Simulation summary

| formula | symmetry | system | theory | remark | result | expt. |
|---|---|---|---|---|---|---|
| TiPdAu6 | C2/m | - | MS-B86bl | - | calculated band gap 0.00 eV | - |
| K2BrI | No. 123 | - | r2SCAN | without LO-TO splitting | top zone-centre optical mode 136 cm⁻¹ | - |
| Hf2V2SiGe | No. 65 | - | BLYP | doubtful: it includes the strain energy of another functional's geometry | energy difference ΔE with respect to the Cmcm ordered configuration -3.226 meV atom⁻¹ | - |
| GaP | R-3m | +4.5% shear strain between [11-20] and [1-100] | GLLB-SC | - | calculated band gap 1.07 eV | unstrained GaP (F-43m): band gap = 2.26 eV (300 K) |